Crystal & Space group & Case & measured & Theory & Result \\
\hline
tetragonal MoTa$_{6}$ & I4/mmm, no. 139 & at p = 6 GPa & - & r2SCAN meta-GGA & lattice parameter a 3.240 Å; lattice parameter c 22.99 Å; mass density 16.26 g cm⁻³; mean NN distance 2.803 Å; minimum first-shell distance around Ta 2.769 Å; maximum first-shell Ta–neighbour separation r$_{max}$ 3.363 Å \\
orthorhombic TaSi$_{2}$ & Pnma, no. 62 & constrained to the MoSi$_{2}$ lattice & unstrained TaSi2 (P6222): refractive index = 3.607 & LAK & reflectivity R(λ = 589 nm) 38.31 %; index of refraction at 589 nm 3.204; absorption index k at 589 nm 1.761; index of refraction at 193 nm 2.728; absorption index k at 193 nm 3.182 \\
orthorhombic Al$_{4}$Pt$_{2}$NiRh & Imm2, no. 44 & - & - & SOGGA & mean density of states in a window of roughly ±0.4 eV centred on E$_{F}$ 0.428 states/eV per atom \\
orthorhombic GaSrBO$_{4}$ & Pnma, no. 62 & - & - & TASK & hole effective mass (harmonic mean over directions) 1.969 mₑ \\
hexagonal HfSiC$_{2}$ & P6$_{3}$mc, no. 186 & - & - & SCAN & hole effective mass (harmonic mean over directions) 0.484 mₑ \\
Mg2Au3Ag4 & C2/m & - & - & DFT (PBEsol) & heat of formation -0.3 eV/atom \\
Zr3Ni4Ge4 & Immm & -2.4% biaxial strain in the (001) plane & - & DFT (PBEsol) & calculated bandgap 0.0 eV \\
Au7Al & I4/mmm & - & - & PET-OMAD-S (machine-learned potential) & bulk modulus B$_{0}$ 156 GPa \\
rhombohedral BiTlCl$_{6}$ & R$\bar{3}$m, no. 166 & - & - & PET-OMat-S (machine-learned potential) & average volume per atom 36 Å3/atom \\
rock-salt SnSe & Fm-3m & started as rocksalt & SnSe (GeS-type orthorhombic (Phase I), Pnma): bulk modulus = 39.8 GPa (powder, 300 K, EOS fit to synchrotron XRD P-V data) & r2SCAN+rVV10 & bulk modulus B$_{0}$ 57 GPa \\
orthorhombic PbCoGdSi$_{2}$ & Aem2, no. 39 & at p = 7.5 GPa & - & BEEF-vdW & magnetization M 1.4 Bohr magnetons per atom \\
La2Rh4PdBi3 & P-4m2 & - & - & HSE06 hybrid DFT & mean density of states in a window of roughly ±0.2 eV centred on E$_{F}$ 0.352 states/eV per atom \\